First-principles data

Crystal	Symmetry	System	Method	Result	measured
rhombohedral ordered Mg0.25Cd0.75Te	R3m, no. 160	-	DFT-PBEsol	unit-cell edge length a 4.584 Å; length of lattice vector c 44.79 Å	-
GeSe	-	ultrathin sheet	DFT (LDA)	unit-cell edge length a 3.910 Å; cell length b 4.002 Å; nearest-neighbor distance averaged over all atoms 2.491 Å; vertical distance between the top and bottom atoms 2.622 Å; average distance from Se to its 5 nearest neighbors 2.742 Å	-
Sc2InN3	P-3m1	Cd substituting for Sc (site 1 of 2), 1 in 12	DFT-PBE	unit-cell edge length a 3.259 Å; length of lattice vector c 15.88 Å; ⟨d⟩ from the doped site to its 6 NNs 2.408 Å; relative change in volume per atom 1.154 %	-
orthorhombic ordered Sc0.5In0.5N	Pmn21, no. 31	-	DFT-r2SCAN	unit-cell edge length a 3.502 Å; cell length b 6.940 Å; length of lattice vector c 4.934 Å	-
hcp Cu	-	Au_Cu, site fraction 1/36	DFT-PBEsol	unit-cell edge length a 2.526 Å; length of lattice vector c 4.179 Å; ⟨d⟩ from the doped site to its 12 NNs 2.588 Å; relative change in volume per atom 1.615 %	-
Co3NiSi8	Cmmm	Ru substituting for Co (site 2 of 2), 1 in 6	DFT-PBEsol	unit-cell edge length a 7.579 Å; cell length b 10.75 Å; length of lattice vector c 3.787 Å; ⟨d⟩ from the doped site to its 8 NNs 2.395 Å; relative change in volume per atom 2.386 %	-
A15 Cr3Si	-	Ga_Si, site fraction 1/8	DFT-PBE	unit-cell edge length a 4.520 Å; ⟨d⟩ from the doped site to its 12 NNs 2.555 Å; relative change in volume per atom 0.653 %	-
cubic ordered Ga0.25Sc0.75N	P-43m, no. 215	-	DFT-PBEsol	unit-cell edge length a 4.765 Å	-
tetragonal TlAlF4	I4/mcm, no. 140	-	DFT-PBE	unit-cell edge length a 5.189 Å; length of lattice vector c 12.99 Å	a = 5.142, c = 12.807 Å (diffraction)
tetragonal LaAlO3	I4/mcm, no. 140	-	DFT-PBEsol	unit-cell edge length a 5.335 Å; length of lattice vector c 7.602 Å	-
orthorhombic V2AlB2	Cmmm, no. 65	-	DFT-r2SCAN	unit-cell edge length a 2.973 Å; cell length b 11.13 Å; length of lattice vector c 3.095 Å; density 4.878 g cm⁻³; nearest-neighbor distance averaged over all atoms 2.064 Å; average distance from V to its 6 nearest neighbors 2.251 Å	-
orthorhombic Nb2MoN3	Cmcm, no. 63	-	DFT-r2SCAN	unit-cell edge length a 8.825 Å; cell length b 5.113 Å; length of lattice vector c 5.551 Å	-
monoclinic Ga2AlAsSb2	C2, no. 5	-	DFT-r2SCAN	unit-cell edge length a 5.993 Å; cell length b 17.95 Å; length of lattice vector c 4.234 Å	-
orthorhombic ordered NiGe0.5Si0.5	Pmc21, no. 26	-	DFT-PBEsol	unit-cell edge length a 3.387 Å; cell length b 5.636 Å; length of lattice vector c 5.218 Å; density 7.272 g cm⁻³; nearest-neighbor distance averaged over all atoms 2.291 Å; minimum nearest-neighbour distance 2.266 Å	-
hexagonal Mn3Sn	P63/mmc, no. 194	-	DFT-PBE	unit-cell edge length a 5.448 Å; length of lattice vector c 4.314 Å; density 8.492 g cm⁻³; nearest-neighbor distance averaged over all atoms 2.529 Å; minimum nearest-neighbour distance 2.463 Å	a = 5.66, c = 4.53 Å (hexagonal DO19)
tetragonal ZrNi4As2	P42/mnm, no. 136	Al_Ni, 6.25% Al doping	DFT-PBEsol	unit-cell edge length a 7.027 Å; length of lattice vector c 3.722 Å; ⟨d⟩ from the doped site to its 9 NNs 2.484 Å; relative change in volume per atom 1.333 %	-
monoclinic ordered GeS0.5Se0.5	Pm, no. 6	As_Se (site 2 of 3), 25% As doping	r²SCAN+rVV10	unit-cell edge length a 4.491 Å; cell length b 7.324 Å; length of lattice vector c 10.70 Å; ⟨d⟩ from the doped site to its 3 NNs 2.494 Å; relative change in volume per atom -2.233 %	-
3R graphite (C)	-	B_C, site fraction 1/32	rev-vdW-DF2	unit-cell edge length a 2.478 Å; length of lattice vector c 9.899 Å; ⟨d⟩ from the doped site to its 3 NNs 1.491 Å; relative change in volume per atom 0.798 %	-
monoclinic ordered Ge2.5Si0.5N4	Pm, no. 6	In_Ge (site 3 of 5), 20% In doping	DFT-r2SCAN	unit-cell edge length a 8.305 Å; cell length b 3.084 Å; length of lattice vector c 8.035 Å; ⟨d⟩ from the doped site to its 4 NNs 2.056 Å; relative change in volume per atom 6.701 %	-
hexagonal WVS2Se2	P-6m2, no. 187	Sb_S, site fraction 1/8	PBE+D3(BJ)	unit-cell edge length a 3.234 Å; length of lattice vector c 12.24 Å; ⟨d⟩ from the doped site to its 3 NNs 2.750 Å; relative change in volume per atom 1.155 %	-
monoclinic InGaAl2N4	Cm, no. 8	S_N (site 1 of 8), site fraction 1/16	DFT-r2SCAN	unit-cell edge length a 12.05 Å; cell length b 3.270 Å; length of lattice vector c 11.43 Å; ⟨d⟩ from the doped site to its 4 NNs 2.291 Å; relative change in volume per atom 4.611 %	-
MgCdSTe	R3m	Ga substituting for Cd, 1 in 7	DFT-PBEsol	unit-cell edge length a 4.318 Å; length of lattice vector c 21.03 Å; ⟨d⟩ from the doped site to its 4 NNs 2.515 Å; relative change in volume per atom -0.163 %	-
rhombohedral Zr4C3N	R-3m, no. 166	B_C (site 2 of 2), site fraction 1/12	DFT-PBEsol	unit-cell edge length a 3.292 Å; length of lattice vector c 32.21 Å; ⟨d⟩ from the doped site to its 6 NNs 2.356 Å; relative change in volume per atom 0.641 %	-
MgAgAs-type HfNiSn	-	-	DFT-PBE	unit-cell edge length a 6.115 Å	a = 6.08 Å (half-Heusler, synchrotron powder XRD)
monoclinic CdHg4ZnSe6	Cm, no. 8	P_Se (site 4 of 4), 4.17% P doping	DFT-PBEsol	unit-cell edge length a 7.388 Å; cell length b 12.77 Å; length of lattice vector c 7.372 Å; ⟨d⟩ from the doped site to its 4 NNs 2.417 Å; relative change in volume per atom -0.691 %	-
CaC2-type LaC2	-	-	DFT-PBE	unit-cell edge length a 3.951 Å; length of lattice vector c 6.575 Å; density 5.271 g cm⁻³; nearest-neighbor distance averaged over all atoms 1.743 Å; minimum nearest-neighbour distance 1.295 Å	a = 3.94, c = 6.572 Å (body-centred tetragonal), density 5.319 g/cm³ (CaC2 type)
tetragonal ZnO	I4/mmm, no. 139	Fe_Zn, 12.5% Fe-doped, under -0.8% (001) epitaxial strain	DFT-PBEsol	unit-cell edge length a 2.998 Å; length of lattice vector c 4.338 Å; ⟨d⟩ from the doped site to its 6 NNs 2.133 Å; relative change in volume per atom 0.521 %	-
D022 NbAl3	-	Mn_Nb, 11.1% Mn doping	DFT-PBEsol	unit-cell edge length a 3.818 Å; length of lattice vector c 8.503 Å; ⟨d⟩ from the doped site to its 12 NNs 2.770 Å; relative change in volume per atom -1.027 %	-
trigonal PtCrSb2	P-3m1, no. 164	-	DFT-PBEsol	unit-cell edge length a 4.127 Å; length of lattice vector c 5.445 Å; density 10.14 g cm⁻³; nearest-neighbor distance averaged over all atoms 2.733 Å; minimum nearest-neighbour distance 2.723 Å	-
orthorhombic VW	Cmmm, no. 65	Ti_V, 6.25% Ti doping	DFT-PBE	unit-cell edge length a 3.098 Å; cell length b 4.469 Å; length of lattice vector c 4.309 Å; ⟨d⟩ from the doped site to its 8 NNs 2.718 Å; relative change in volume per atom 0.517 %	-
GeSi9	Cm	-	DFT-PBE	unit-cell edge length a 6.740 Å; cell length b 3.892 Å; length of lattice vector c 16.03 Å	-
monoclinic W2MoGe2Si4	Cm, no. 8	Zn_Si (next to 2 Ge, 3 Mo, 3 Si and 2 W), site fraction 1/12	DFT-PBEsol	unit-cell edge length a 8.621 Å; cell length b 3.228 Å; length of lattice vector c 9.701 Å; ⟨d⟩ from the doped site to its 10 NNs 2.647 Å; relative change in volume per atom 0.474 %	-